HSE06 hybrid DFT predicts that Cd incorporated on the Hg sublattice (site 2 of 5) in Hg5ZnS6 in P3m1 (1 of 20 replaced) (remark: doubtful: it includes the strain energy of another functional's geometry) has an energy of substitution of -1.1 eV.
HSE06 hybrid DFT predicts that Mg2Ge2PAs3 in P1 has a theoretical E_g of 1.8 eV.
vdW-DF3-opt2 predicts that the BaAg2GaSn (100) surface in P4/nmm (11.8 Å thick layer) (remark: doubtful: it includes the strain energy of another functional's geometry) has a surface formation energy of 0.8 J/m2.
HSE06 hybrid DFT gives the neutral Ti vacancy (site 1 of 2) in Ti3NTe in Cmcm (vs. pure elements, 30 atoms/cell) (remark: doubtful: it includes the strain energy of another functional's geometry) a formation energy of 2.2 eV.
MACE-MPA-0 (machine-learned potential) gives a neutral B interstitial in Zr3Ti3Ge2P in P-62m (27-atom cell, from the pure elements) a formation energy of 0.8 eV.
DFT (PBEsol) predicts that a neutral Mn vacancy in a sheet of MnSbTe (36-atom cell) has an average DOS within approximately ±0.4 eV of the Fermi level of 0.626 states/eV per atom, a spin polarisation in the vicinity of the Fermi level of -3.29 %, a total spin magnetic moment of the cell of 17.05 Bohr magnetons and a highest spin magnetic moment among all atomic sites of 2.190 Bohr magnetons.
HSE06 hybrid DFT gives the (110) facet of platinum digermanide (PtGe2) in Pnnm (12.7 Å thick layer) an average DOS within approximately ±0.4 eV of the Fermi level of 0.263 states/eV per atom.
AM05 gives the PtCu3 (111) surface in Pm-3m (6.4 Å thick layer) a surface formation energy of 2.0 J/m2.
r²SCAN+SOC predicts that the (110) surface of MoRuAl in I4mm (6.2 Å film) has a surface formation energy of 2.6 J/m2.
r2SCAN meta-GGA gives the neutral O vacancy (site 2 of 4) in Zn2GeSi2O8 in P-1 (26-atom supercell) a maximum host-atom displacement of 0.848 Å.
HSE06 hybrid DFT gives the Hf2MoRu (110) surface in P4/mmm (6.8 Å thick layer) an E_vac − E_F of 4.3 eV.
PBEsol+DMFT predicts that Fe incorporated on the Pt sublattice in L12 CrPt3 (1 of 24 replaced) has a largest paramagnetic-state d-shell local moment at long times of 3.448 Bohr magnetons and a largest unscreened (instantaneous) d-shell local moment of 3.708 Bohr magnetons.
evGW0@PBEsol gives the neutral Te vacancy (site 2 of 5) in ordered Mg0.4Cd0.6Te in Cm (30-atom supercell) a theoretical largest spacing between adjacent energy levels near the Fermi level of 2.453 eV and a theoretical energy separation between the highest filled and lowest empty states of 2.453 eV. In the lab, Mg0.4Cd0.6Te (alloy, F-43m) shows a band gap of 2.35 eV (film, 5 K).
DFT (PBEsol) predicts that the Ge5Si (010) surface in P2_1/m (H-terminated 4.0 Å slab) has a theoretical E_g of 1.9 eV.
HSE06 hybrid DFT gives As substituting for Te (site 1 of 5) in Cd6STe5 in P3m1 (1 in 15) (remark: doubtful: the k-mesh, or the interpolation on it, may be too coarse) a total spin magnetic moment of the cell of 0.000 Bohr magnetons and a highest spin magnetic moment among all atomic sites of 0.000 Bohr magnetons.
optB88-vdW gives Au8Sb in I4/mmm an average DOS within approximately ±0.2 eV of the Fermi level of 0.327 states/eV per atom.